NdIrP (I41md, tetragonal)
functional: TM
calculated E_gap: 0.00 eV

Ti5N (C2/c, monoclinic)
functional: HSE06
calculated E_gap: 0.00 eV

Ta2CrS6 (C2/m, monoclinic)
functional: PBEsol
calculated E_gap: 0.00 eV

In2S3 (R-3c), (11-20) surface, 6.6 Å film
functional: LDA
calculated E_gap: 0.81 eV
lab value: bulk In2S3 (I41/amd): band gap = 1.96 eV

LaYbSe3 (Cmcm, orthorhombic)
functional: HSE06
remark: 4f levels left out
calculated E_gap: 1.19 eV

ZrIrCuAl (F-43m, cubic), (1 1 0) face, slab thickness = 6.6 Å
functional: HSE06
calculated E_gap: 0.00 eV

Ba2IrO3 (Immm, orthorhombic), (1 0 0) face, slab thickness = 7.7 Å
functional: BEEF-vdW
calculated E_gap: 0.00 eV

Cu2CdIn2Se5 (Cm), (010) surface, 6.2 Å film
functional: HSE12
calculated E_gap: 0.51 eV

InAl2As3 (Cmc21, orthorhombic), (1 1 0) face, slab thickness = 12.3 Å
functional: WC
calculated E_gap: 1.39 eV

Hf5ZrSi3 (Amm2, orthorhombic)
functional: TM
calculated E_gap: 0.00 eV

α-LiAlO2 (R-3m)
functional: evGW0@r2SCAN
calculated E_gap: 9.77 eV

Sc4Se3STe2 (Cm, monoclinic)
functional: HSE06
calculated E_gap: 0.89 eV

TaRh2 (Cmcm, orthorhombic), (0 1 0) face, slab thickness = 11.9 Å
functional: r2SCAN
calculated E_gap: 0.00 eV

strontium yttrium tantalate (P21/c, monoclinic), (0 1 0) face, slab thickness = 11.7 Å
functional: r2SCAN+D3(BJ)-ATM
calculated E_gap: 4.00 eV
lab value: bulk Sr2YTaO6 (P21/c): optical gap = 4.7 eV (at room temperature, from the onset of optical absorption)

Ti4CuZn (P4/mmm, tetragonal), (1 1 0) face, slab thickness = 6.2 Å
functional: HSE06
calculated E_gap: 0.00 eV

Pt3In (P63/mmc), (0001) surface, 6.9 Å film
functional: WC
calculated E_gap: 0.00 eV
lab value: bulk Pt3In (Cu3Au type, Pm-3m): band gap = 0 eV (a metal, no gap)